Within r2SCAN, Mo<sub>5</sub>W<sub>4</sub>Zr (P4/mmm) is found to have a calculated electronic band gap of 0.00 eV. A (10-10)-oriented surface of Bi<sub>2</sub>AuSb (R-3m) (film thickness 6.2 Å) was studied in HSE06, where its calculated electronic band gap equals 0.00 eV. Within r²SCAN+D3(BJ)-ATM, a (001)-oriented surface of Cu<sub>4</sub>Y (I4/mmm) (film thickness 8.9 Å) is found to have a calculated electronic band gap of 0.00 eV. Mo<sub>4</sub>WNb (Cmm2) was studied in HSE06, where its calculated electronic band gap equals 0.00 eV. Within HSE06, Ca<sub>3</sub>SrBa<sub>4</sub>Te<sub>8</sub> (R-3m) is found to have a calculated electronic band gap of 2.24 eV. Within PBEsol, a (100)-oriented surface of NiRuScSi<sub>2</sub> (I-4m2) (film thickness 11.5 Å) is found to have a calculated electronic band gap of 0.00 eV. Within r2SCAN, MnCr2WO8 (Cmmm) is found to have a calculated electronic band gap of 0.00 eV. Al<sub>5</sub>NiPdSr (Imm2) was studied in HSE06, where its calculated electronic band gap equals 0.00 eV. RhCoAs<sub>2</sub> (P2<sub>1</sub>/m) was studied in PBEsol+DMFT, where its calculated electronic band gap equals 0.00 eV. Within HSE06, the (110) surface of HfTiAg2 (P4mm) (4.7 Å film) is found to have a calculated electronic band gap of 0.00 eV. The (110) surface of Ag4CuIn (P4/mmm) (6.3 Å film) was studied in HSE06, where its calculated electronic band gap equals 0.00 eV. Within OFR2, the (100) surface of La2PtGa (P21/m) (17.1 Å film) is found to have a calculated electronic band gap of 0.00 eV. Within HISS, a (001)-oriented surface of clinopyroxene ZnCaGe<sub>2</sub>O<sub>6</sub> (C2/c) (film thickness 5.2 Å) is found to have a calculated electronic band gap of 4.99 eV. Experiment gives bulk SrTe (Fm-3m) a smallest direct gap of 3.6 eV (optical spectroscopy). Within HSE06, a (10-10)-oriented surface of strontium telluride (P6<sub>3</sub>/mmc) (film thickness 11.9 Å) is found to have a calculated electronic band gap of 2.61 eV. Within r²SCAN+SOC, the (001) surface of Ti4Pd4Zn (I4/mmm) (3.8 Å film) is found to have a calculated electronic band gap of 0.00 eV. Within HSEsol+SOC, anti-K2NiF4-type K<sub>4</sub>OBr<sub>2</sub> is found to have a calculated electronic band gap of 2.16 eV. When GaTe (C2/m) is measured, the band gap is 1.67 eV (nanostructure, 4 layers, room-temperature photoluminescence peak). A 2D form of gallium(II) telluride (R-3m) (3 ML) was studied in HISS, where its calculated electronic band gap equals 1.52 eV. A (101)-oriented surface of Sc<sub>2</sub>Sr<sub>2</sub>BaO<sub>6</sub> (I4/mmm) (film thickness 12.0 Å) was studied in r²SCAN+D3(BJ)-ATM, where its calculated electronic band gap equals 2.94 eV. Within HISS, Ta2BSe2 (R-3m) is found to have a calculated electronic band gap of 0.00 eV. Experimentally, bulk Rb2Te (phase not stated) has a band gap of 3.3 eV. A (110)-oriented surface of α-rubidium telluride (film thickness 9.4 Å) was studied in HSE12s+SOC, where its calculated electronic band gap equals 1.98 eV. A (110) film of Y4PtIn3 (about 10 Å thick (on the ordered crystal's own axes), with La for the outermost Y) was studied in r2SCAN, where its calculated electronic band gap equals 0.00 eV. Within HISS, a (100)-oriented surface of SnNbY (P4/nmm) (film thickness 6.2 Å) is found to have a calculated electronic band gap of 0.00 eV. SnInTa<sub>6</sub> (Pm-3) was studied in HSE06, where its calculated electronic band gap equals 0.00 eV. Within PBEsol+DMFT, marcasite-type nickel diselenide is found to have a calculated electronic band gap of 0.00 eV.